Simulation summary

[DFT-PBEsol] Ga₃In₂As₃Sb₂ (Imm2): shear modulus (Hill average) = 29.80 GPa, Young's modulus (Hill average) = 75.76 GPa, Poisson's ratio (Hill average) = 0.271, Vickers hardness (empirical estimate) = 4.499 GPa, longitudinal speed of sound in a polycrystal = 4.133 km/s, transverse speed of sound in a polycrystal = 2.315 km/s
[DFT (r2SCAN)] ZnInBr₃ (P1): theoretical widest gap near the Fermi level = 2.966 eV, theoretical gap between filled and empty levels = 2.966 eV
[rev-vdW-DF2] Al₂CuIr(110) slab (Cmme), 4.3 Å thick layer (remark: doubtful: it includes the strain energy of another functional's geometry): surface energy = 1.77 J/m2
[DFT-PBEsol] InZr₆C (R3̄), point defect B_{C}, substituted fraction x = 1/4 (remark: doubtful: the average over energy may be far from the value at the Fermi level itself, and can even change the other way): density of states within about 0.4 eV of the Fermi level = 0.999 states/eV per atom
[r2SCAN+SOC] Sr4Zn2AlSi5 (P-6m2), Ga substituting for Zn, 1 in 6 (remark: doubtful: the cells may differ in a second way, such as a distortion that only some of them made, so their differences needn't come from the stated change): density of states within about 0.4 eV of the Fermi level = 0.342 states/eV per atom
[SCAN+rVV10] NaTiIrSn (F-43m): onset of strong absorption (10 per μm) = 1.699 eV, reflectance at 589 nm = 58.77 %, refractive index at 589 nm = 6.033, extinction coefficient at 589 nm = 3.011, refractive index at 193 nm = 1.906, extinction coefficient at 193 nm = 2.304
[DFT (LDA)] Na4CuAgCl6 (Cmmm): mean electron mass = 0.36 m_e
[r2SCAN+rVV10] AgCsC₂ (P4₂/mmc), neutral point defect Oᵢ, 32-atom supercell, referenced to the pure elements: defect formation energy = -1.80 eV
[HSE06+D3] ZrTiI4 (Cm), sheet, 1 layer: theoretical band gap = 0.55 eV
[revTPSS] FeV₃Nb₂ (R3̄m), point defect Os_{Fe}, substituted fraction x = 1/4: density of states within about 0.4 eV of the Fermi level = 1.005 states/eV per atom
[WC] Cu₅Sc (F4̄3m): density of states within about 0.4 eV of the Fermi level = 0.537 states/eV per atom
[vdW-DF-C09] Al₂Ag₅(101̄1) slab (R3̄m), 10.0 Å thick layer (remark: doubtful: the cells may differ in a second way, such as a distortion that only some of them made, so their differences needn't come from the stated change): density of states within about 0.2 eV of the Fermi level = 0.321 states/eV per atom
[hybrid DFT (HSE06)] HfTi2VO8, (001) film, about 10 Å thick (on the ordered crystal's own axes), with Se for the outermost O: net moment = 0.15 μB/atom
[DFT (r2SCAN)] Hf₂N(010) slab (Pnnm), 13.6 Å thick layer: surface energy = 2.69 J/m2
[DSH] Zn3Sn2O7 (Cmc21), Mg substituting for Zn (site 2 of 2), 1 in 12: theoretical widest gap near the Fermi level = 4.176 eV, theoretical gap between filled and empty levels = 4.176 eV
[hybrid DFT (HSE06)] chalcopyrite ZnSiP2 (I-42d), Pb substituting for Si, 10% Pb: theoretical widest gap near the Fermi level = 2.059 eV, theoretical gap between filled and empty levels = 2.059 eV; vs experiment: undoped ZnSiP2 (I-42d): band gap = 2.07 eV (experimental pseudodirect gap quoted from Landolt-Börnstein)